Calculations on Cs$_{2}$Ag$_{2}$TiS$_{4}$ (No. 132) with PBE yield a volume per atom of 28.9 Å^3/atom. Experimentally, it has a volume of 27.35 Å³/atom (153 K, diffraction).
With PBE+D3, we obtain for SrIn$_{2}$As$_{2}$ (No. 194) a compression modulus of 48 GPa.
Calculations on rock-salt PbTe with revPBE yield a highest zone-centre mode frequency (LO/TO splitting included) of 105 cm^-1 and a wavenumber of the LO mode at the zone centre of 105 cm^-1. In experiments on PbTe (Fm-3m), the zone-centre LO phonon is 114 cm⁻¹ (temperature-independent, neutron scattering and tunneling).
Calculations on wurtzite CdSe with r²SCAN+D3 yield an elastic stiffness coefficient c$_{33}$ of 83.2 GPa, an elastic stiffness coefficient c$_{44}$ of 12.4 GPa and an elastic stiffness coefficient c$_{66}$ of 13.7 GPa. Measurements on it find a C33 of 83.6 GPa (hexagonal), a C44 of 13.2 GPa and a C66 of 14.5 GPa (300 K).
Calculations on CoPS$_{3}$ (No. 12) with MS2 yield an a-axis length of 5.693 Å, a b-axis lattice constant of 10.121 Å, a c-axis length of 6.863 Å and a crystallographic angle β of 104.99 degrees. In the lab, it shows a = 5.897, b = 10.216, c = 6.664 Å (monoclinic layered, single crystal, 250 K, single-crystal neutron diffraction, on the paper's own axes).
With BEEF-vdW, we obtain for Ba$_{2}$BiInS$_{5}$ (No. 36) a volume per atom of 28.6 Å^3/atom. As measured, Ba2BiInS5 (Cmc21) has a volume of 27.36 Å³/atom (293 K, diffraction).
Calculations on cubic PbF$_{2}$ with revTPSS yield an a-axis length of 5.938 Å. Measurements on it find a = 5.94 Å.
With RPBE, we obtain for bismuthinite (Bi$_{2}$S$_{3}$) (remark: it relaxed far from the starting structure) a highest zone-centre mode frequency (LO/TO splitting included) of 296 cm^-1.